DFT results

| crystal | symmetry | system | method | remark | result | expt. |
|---|---|---|---|---|---|---|
| hexagonal NSSc$_{2}$ | P6$_{3}$/mmc, #194 | - | DFT-r2SCAN | - | atomic volume 14 A^3/atom | - |
| Ti2NF2 | P-3m1 | (0001) surface | DFT-r2SCAN | - | work function 4.3 eV | - |
| cubic DyIn3O6 | Ia-3 | - | DFT-r2SCAN | 4f moments left out | magnetic moment per atom 0.0 Bohr magnetons per atom | - |
| tetragonal BBa$_{2}$CsO$_{9}$Ta$_{2}$ | P$\bar{4}$2$_{1}$m, #113 | - | DFT-r2SCAN | - | D$_{calc}$ 6.47 g/cm3; decomposition energy (negative if stable) 51 meV/atom; cohesive energy of the solid 6.52 eV atom⁻¹ | - |
| orthorhombic Cs$_{2}$S$_{2}$TeTi | Cmcm, #63 | - | DFT-r2SCAN | - | bulk modulus B$_{0}$ 23 GPa | - |
| Ta36InSi17C18 | R3m | (10-11) surface | DFT-r2SCAN | - | γ$_{surf}$ 2.3 J/m² | - |
| tetragonal AgCl$_{4}$Ga | P$\bar{4}$2c, #112 | - | r2SCAN+rVV10 | - | shear modulus G 2 GPa; Young modulus 5 GPa | - |
| monoclinic As$_{7}$Be$_{8}$EuGeNa$_{7}$O$_{32}$ | C2, #5 | - | DFT-HSE06 | - | computed bandgap energy 2.2 eV | - |
| monoclinic Bi$_{2}$Li$_{4}$O$_{10}$W | Pc, #7 | - | r2SCAN+U | - | relative mass loss Δm/m$_{0}$ for the first O$_{2}$ release step 2.0 % | - |
| triclinic La$_{3}$LiO$_{12}$Sb$_{2}$SrZn | P1, #1 | O vacancy | the study of a defect in HSE06 (with r2SCAN's lattice and size correction) | - | HSE06 donor ionization energy 2.49 eV; depth of the deepest anion vacancy level from the nearest band edge (HSE06) 2.49 eV | - |
| cubic HgTe | F$\bar{4}$3m, #216 | face: (1 0 0) | r2SCAN+rVV10 | - | Wulff-averaged surface energy 0.25 J/m²; area fraction of the dominant facet family in the Wulff shape 53 %; equilibrium crystal shape (ECS) flatness 1; elongation of the equilibrium morphology 1; sphericity of the Wulff shape 0.93; energy of formation of a 5 nm nanocrystal -0.091 eV atom⁻¹ | - |
| MgSnO3 | R3c | - | DFT-HSE06 | - | heat of formation -2.1 eV atom⁻¹ | - |
| monoclinic As$_{2}$In$_{6}$SSe$_{5}$ | Cm, #8 | - | DFT-HSE06 | - | computed bandgap energy 1.4 eV | - |
| NaLi6Pb8Cl24 | C2 | - | HSEsol | - | computed bandgap energy 1.5 eV | - |
| Cu2RhSiSe4 | I-42m | - | DFT-HSE06 | - | atomic volume 22 A^3/atom | - |
| hexagonal O$_{3}$W | P6$_{3}$, #173 | - | DFT-HSE06 | - | computed lowest direct bandgap 3.35 eV | O3W (P21/c): smallest direct gap 3.5 eV (direct optical gap, photoelectrochemical) |
| triclinic Te$_{8}$V$_{9}$ | P1, #1 | - | r2SCAN+rVV10 | - | atomic volume 23 A^3/atom | - |
| tetragonal Ba$_{4}$O$_{6}$Ru | I4/mmm, #139 | - | DFT-r2SCAN | - | shear modulus G 50 GPa; Young modulus 129 GPa | - |
| orthorhombic Pb$_{3}$Pd$_{5}$ | Pmmn, #59 | - | DFT-r2SCAN | - | magnetic moment per atom 0.0 Bohr magnetons per atom | - |
| anti-Ruddlesden-Popper Ca$_{4}$OSb$_{2}$ | I4/mmm, #139 | - | r2SCAN+rVV10 | - | D$_{calc}$ 3.95 g/cm3; decomposition energy (negative if stable) -74 meV/atom; cohesive energy of the solid 4.35 eV atom⁻¹ | - |
| Ta2C | P63mc | (10-11) surface | DFT-PBEsol | - | γ$_{surf}$ 3.3 J/m² | - |
| Ti2FeCo3GaGe | P3m1 | - | DFT-r2SCAN | - | atomic volume 13 A^3/atom | - |
| monoclinic BaO$_{5}$SiTi | P2$_{1}$/c, #14 | - | DFT-HSE06 | - | computed bandgap energy 5.3 eV | - |
| monoclinic BaCu$_{2}$O$_{4}$ | C2/m, #12 | - | DFT-r2SCAN | - | bulk modulus B$_{0}$ 60 GPa | - |
| TaNb2AuC2S | R3m | - | r2SCAN, at 300 K with vibrations | - | r2SCAN volume at 300 K including vibrational effects 14.27 A^3/atom | - |
| CsHf2Ir8Sb2 | P4/mmm | - | DFT-r2SCAN | - | D$_{calc}$ 14.41 g/cm3; decomposition energy (negative if stable) 34 meV/atom; cohesive energy of the solid 6.45 eV atom⁻¹; density of states at the Fermi level 0.70 per eV per atom | - |
| monoclinic Ca$_{4}$O$_{9}$Ta$_{2}$ | P2$_{1}$/c, #14 | - | DFT-r2SCAN | - | magnetic moment per atom 0.0 Bohr magnetons per atom | - |
| monoclinic La$_{2}$O$_{8}$PTa | P2$_{1}$, #4 | - | DFT-HSE06 | - | computed lowest direct bandgap 6.51 eV; D$_{calc}$ 6.17 g/cm3 | - |
| cubic C$_{2}$O$_{6}$Pb | Pa$\bar{3}$, #205 | - | DFT-r2SCAN | - | shear modulus G 18 GPa; Young modulus 50 GPa | - |
| rhombohedral La$_{2}$OS$_{2}$ | R$\bar{3}$m, #166 | - | G0W0 with spin-orbit coupling | - | computed bandgap energy 4.4 eV | - |
| cubic MgTe | F$\bar{4}$3m, #216 | - | r2SCAN+rVV10 | - | atomic volume 33 A^3/atom | MgTe (P63mc): volume 33.00 Å³/atom (diffraction) |
| monoclinic As$_{2}$CaO$_{6}$ | C2/c, #15 | - | DFT-HSE06 | - | atomic volume 15 A^3/atom | - |